First-principles data

Task: estimate the HSE12s+SOC result for MgVPb (P4/nmm) (at 4 GPa).
Answer: DOS near E_F (about ±0.2 eV) 0.343 states/eV per atom

Q: What does r2SCAN+rVV10+SOC give for YAgGe2S4 (P2/m)?
A: The calculated direct gap E_g,dir is 1.007 eV.

Q: What does DFT-PBEsol give for beta-tungsten monoboride (Cmcm) ([001] axis strained uniaxially by +0.5%)?
A: The average volume per atom is 10.3 Å^3/atom.
When unstrained WB (I41/amd) is measured, the volume is 10.27 Å³/atom (diffraction).

Task: estimate the DFT-PBEsol result for NaLiRaSnSe4 (I-4) ([001] axis strained uniaxially by +1.2%) (remark: without LO-TO splitting).
Answer: highest optical phonon frequency at Γ 339 cm-1

Q: What does DFT-r2SCAN give for PtPdS4 (P21/c) (lattice fixed to that of PtPdSe4)?
A: The DOS near E_F (about ±0.4 eV) is 0.133 states/eV per atom.

Q: What does DFT-PBEsol give for SnPb2S2I2 (C2/m)?
A: The formation energy from the elements is -0.62 eV atom⁻¹.

Task: estimate the DFT-r2SCAN result for LuCoIrGe2 (I-4m2).
Answer: average volume per atom 16.2 Å^3/atom

Task: estimate the optB88-vdW result for AlB2-type BaGa2.
Answer: formation energy from the elements -0.54 eV atom⁻¹

Q: What does DFT-r2SCAN give for Na2AsH (I4mm)?
A: The unit-cell parameter a is 5.125 angstrom, the unit-cell edge length c is 6.561 angstrom, the crystal density is 2.350 g/cm³ and the average distance from each atom to its closest neighbor is 2.053 angstrom.

Q: What does DFT-r2SCAN give for Cu2ZnGeSe2S2 (C2)?
A: The average distance from Se to its 4 nearest neighbors is 2.423 angstrom and the average distance from S to its 4 nearest neighbors is 2.291 angstrom.

Task: estimate the DFT-PBEsol result for ordered Ca0.5Sr0.5F (R-3m).
Answer: elastic-constant Debye temperature T_D 291.9 K

Task: estimate the DFT-HSE06 result for La4S2TeSeH4 (C2/m).
Answer: calculated band gap E_g 2.73 eV

Q: What does DFT-r2SCAN give for ScMnAu4 (P4/mmm)?
A: The DOS near E_F (about ±0.4 eV) is 0.334 states/eV per atom, the spin polarization ratio near the Fermi energy is 0.97 % and the maximum local spin moment is 4.279 Bohr magnetons.

Task: estimate the DFT-PBEsol result for Mg2BeCdS4 (R3m).
Answer: elastic-constant Debye temperature T_D 311.5 K

Task: estimate the DFT-r2SCAN result for In4AlPAs4 (Imm2).
Answer: average volume per atom 26.7 Å^3/atom

Q: What does DFT-PBEsol give for CaAu2In (Fm-3m)?
A: The DOS near E_F (about ±0.2 eV) is 0.378 states/eV per atom, the average electron speed at the Fermi level is 9.858 10⁵ m/s, the G_VRH is 20.75 GPa, the Hill Young's modulus E_H is 57.14 GPa, the single-crystal elastic constant C11 is 94.50 GPa and the single-crystal elastic constant C12 is 68.40 GPa.